Calculated properties

## TiNbAlC [P-3m1]
PET-MAD-S 1.6 (machine-learned potential) results
cell volume per atom: 14 Å³ per atom

## PdNi3 [Pmmm]
EAM (force field) results
cell volume per atom: 12 Å³ per atom

## TbMn4Co5Ge4 [I4/mcm]
DFT-PBE results
cell volume per atom: 14 Å³ per atom

## RuIr4Co3 [P2]
DFT-PBEsol results
cell volume per atom: 13 Å³ per atom

## Bi2FeAlO6 [P4/mmm]
DFT-PBE results
cell volume per atom: 11 Å³ per atom

## W2Mo2BP [P2_1], [100] axis strained uniaxially by +1%
DFT-PBEsol results
cell volume per atom: 14 Å³ per atom

## TiTa2AlCo8 [P3m1]
SevenNet-l3i5 (machine-learned potential) results
cell volume per atom: 12 Å³ per atom

## MnBi [P63/mmc], at 4.5 GPa
MACE-MPA-0 (machine-learned potential) results
cell volume per atom: 21 Å³ per atom
measured: MnBi (P63/mmc) at ambient pressure: volume = 24.50 Å³/atom (diffraction)

## In3P2As [Cm]
GFN1-xTB (tight binding) results
cell volume per atom: 27 Å³ per atom

## BaSrZr2O6 [Imm2], at 16 gigapascals
DFT-r2SCAN results
cell volume per atom: 13 Å³ per atom

## Ag2NiGe [P3m1], at 5 gigapascals
PET-MAD-S 1.6 (machine-learned potential) results
cell volume per atom: 15 Å³ per atom

## 2H-carborundum [P6_3mc], [0001] axis strained uniaxially by +1%
Vashishta (force field) results
cell volume per atom: 10 Å³ per atom
measured: unstrained SiC (P63mc): volume = 10.34 Å³/atom (diffraction)

## CuTaO3 [Cmcm]
DFT-PBE results
cell volume per atom: 17 Å³ per atom

## ZnSiCl6 [P3]
PET-MAD-S 1.6 (machine-learned potential) results
cell volume per atom: 22 Å³ per atom

## NaCl-type lanthanum monoselenide
PET-OMAD-S (machine-learned potential) results
cell volume per atom: 27 Å³ per atom
measured: volume = 27.65 Å³/atom (diffraction)

## rock-salt strontium monotelluride [Fm-3m], [001] axis strained uniaxially by -2.4%
DFT-PBE results
cell volume per atom: 37 Å³ per atom

## ScTaInC [P-3m1], P3m1 site ordering, fraction of unlike pairs = 0%
DFT-PBE results
cell volume per atom: 17 Å³ per atom

## LuHgAlC2 [P-4m2]
PET-OMAD-S (machine-learned potential) results
cell volume per atom: 16 Å³ per atom

## CdCl2-type nickel dichloride [R-3m], (0001) in-plane biaxial strain of -2%
DFT (LDA) results
cell volume per atom: 17 Å³ per atom
measured: unstrained NiCl2 (R-3m): volume = 20.31 Å³/atom (diffraction)

## WTaSe2Te2 [P-6m2], [1-100] axis strained uniaxially by +1.6%
optB86b-vdW results
cell volume per atom: 24 Å³ per atom

## HfSiC2 [R3m], (0001) in-plane biaxial strain of -3%
SevenNet-l3i5+D3(BJ) (machine-learned potential) results
cell volume per atom: 12 Å³ per atom

## Zn2PCl [P3m1], (0001) in-plane biaxial strain of +1.5%
PBEsol+D3(BJ) results
cell volume per atom: 21 Å³ per atom

## Ti2CSi [R-3m], (10-10) in-plane biaxial strain of -0.75%
RPBE results
cell volume per atom: 13 Å³ per atom

## BeHgZnTe3 [Cm]
MACE-MPA-0+D3(BJ) (machine-learned potential) results
cell volume per atom: 28 Å³ per atom